- defect zinc-blende Si3P4: MACE-MPA-0+D3(BJ) (machine-learned potential) enthalpy of formation -0.1 eV atom⁻¹
- AlIn4As4Sb (space group No. 160): r2SCAN enthalpy of formation -0.4 eV atom⁻¹
- Mn3FeNi2 (space group P4/mmm), +3% biaxial strain in the (110) plane: r2SCAN (remark: without LO-TO splitting) maximum zone-center phonon frequency (no LO-TO splitting) 290 cm-1
- SnTe2 (tin ditelluride) (space group No. 14): r2SCAN+D3(BJ) (remark: without LO-TO splitting) maximum zone-center phonon frequency (no LO-TO splitting) 199 cm-1
- Ga2Al2AsBi3 (space group P3m1): PBEsol (remark: doubtful; metallic, and in good metals electrons carry most of the heat; the lattice part leaves out scattering by electrons, so may be too high) κph ∥ c at 300 K 4.842 W m-1 K-1
- PbSrNa2Br6 (space group No. 146): r2SCAN conduction-band effective mass 1.17 m0
- Tl4NaBr3I2 (space group No. 12): DD-RSH-CAM+SOC theoretical minimum vertical band gap 3.769 eV
- VRu2Zn (space group P4/mmm), at 4 GPa: r2SCAN (remark: without LO-TO splitting) maximum zone-center phonon frequency (no LO-TO splitting) 279 cm-1
- AgW5 (space group No. 65): HISS mean atomic volume 16 Å^3/atom
- Al3ZnBa (space group No. 119): r2SCAN+D4+SOC enthalpy of formation -0.2 eV atom⁻¹
- Bi2Mn2Ba (space group No. 164): PBEsol+DMFT (remark: not the ground state) max. long-lived d moment (PM state) 4.067 μ_B, highest instantaneous on-site magnetic moment of the d electrons 4.129 μ_B
- In2CuPS2 (space group No. 119): PBEsol polycrystalline shear modulus in the Voigt-Reuss-Hill approximation 27.48 GPa, Young's modulus (Voigt–Reuss–Hill average) 73.13 GPa, elastic modulus C11 121.5 GPa, elastic modulus C12 36.86 GPa, elastic modulus C13 59.97 GPa, elastic modulus C33 91.52 GPa
- SnHg2GeP4 (space group No. 82): r2SCAN mean atomic volume 24 Å^3/atom
- NiTi2 (space group No. 139), +1.2% isotropic strain within the (001) plane: r2SCAN D(E) averaged from about 0.2 eV below to about 0.2 eV above EF 0.688 states/eV per atom, mean Fermi velocity ⟨vF⟩ 3.774 10⁵ m/s, energy relative to the unstrained structure 2.568 meV per atom, mean biaxial stress (tension positive) 2.412 GPa
- SnRhZrNa (space group No. 216): HSE06 maximum zone-centre phonon frequency ω_max of the modelled cell 298.7 cm-1
- CdLaYAl (space group F-43m): MACE-MPA-0 (machine-learned potential) mean atomic volume 27 Å^3/atom
- Al5Ga3 (space group No. 65): r2SCAN (remark: doubtful: the k-mesh, or the interpolation on it, may be too coarse) lattice parameter a 7.814 Å, b lattice parameter 7.918 Å, c lattice constant 4.239 Å, mean distance to the closest neighbouring atom 2.772 Å
- LiO (dilithium peroxide) (space group No. 136), uniaxial ε_[100] = +1.6%, ε⊥ = 0: DD-RSH-CAM theoretical minimum vertical band gap 9.357 eV; vs lab value: unstrained LiO (P63/mmc): optical gap = 3.0 eV (powder, 295 K, UV/Vis diffuse reflectance)
- SnAlMg4 (space group No. 123): vdW-DF2 minimum optical phonon frequency ω_min at the Γ point (imaginary modes negative) 84.95 cm-1
- PdWTiHf (space group No. 99): PBEsol D(E) averaged from about 0.2 eV below to about 0.2 eV above EF 0.675 states/eV per atom, mean Fermi velocity ⟨vF⟩ 4.013 10⁵ m/s, polycrystalline shear modulus in the Voigt-Reuss-Hill approximation 65.70 GPa, Young's modulus (Voigt–Reuss–Hill average) 175.8 GPa, elastic modulus C11 265.3 GPa, elastic modulus C12 151.1 GPa
- Ge2Si3C2 (space group R3m), at 6 GPa: GFN1-xTB (tight binding) mean atomic volume 16 Å^3/atom
- YLi2O6I (space group No. 148), at 12 gigapascals: PBEsol minimum optical phonon frequency ω_min at the Γ point (imaginary modes negative) 165.9 cm-1, mean high-frequency relative permittivity 3.739, directionally averaged long-wavelength refractive index 1.934, linear birefringence (e-ray index minus o-ray index) 0.027
- CoAsO4 (space group No. 12), at 4 gigapascals: r2SCAN+D3(BJ) mean atomic volume 10 Å^3/atom
- Ni3CoSi8 (space group No. 221), -0.75% [110] uniaxial strain: MACE-MPA-0 (machine-learned potential) mean atomic volume 13 Å^3/atom
- Ca4NAsTe (space group No. 63): r2SCAN+rVV10 enthalpy of formation -1.5 eV atom⁻¹
- Zn2ScSbO6 (space group No. 146): r2SCAN mean high-frequency relative permittivity 4.224, directionally averaged long-wavelength refractive index 2.055, linear birefringence (e-ray index minus o-ray index) -0.032
- SnMgNa2Te4 (space group No. 10): PET-OMAD-S (machine-learned potential) minimum optical phonon frequency ω_min at the Γ point (imaginary modes negative) 27.78 cm-1
- Cu2HfP2 (space group P-3m1): r2SCAN+rVV10 mean atomic volume 15 Å^3/atom
- In2NiPd (space group No. 225): BEEF-vdW incompressibility 102 GPa
- Ga2CuAsSe2 (space group No. 119): PET-MAD-S 1.6 (machine-learned potential) elastic modulus C44 42.16 GPa, Poisson's ratio (Voigt–Reuss–Hill average) 0.284, longitudinal wave speed cL in a polycrystal 4.413 km/s, polycrystalline shear wave velocity 2.424 km/s, elastic Debye temperature θD 286.0 K
- Ni3SnN (space group Pm-3m), +3% biaxial strain in the (111) plane: MACE-MPA-0 (machine-learned potential) mean atomic volume 12 Å^3/atom
- Be2Cd2S3Se (space group No. 38): r2SCAN mh* (harmonic average over directions) 0.460 m0, maximum zone-centre phonon frequency ω_max of the modelled cell 526.4 cm-1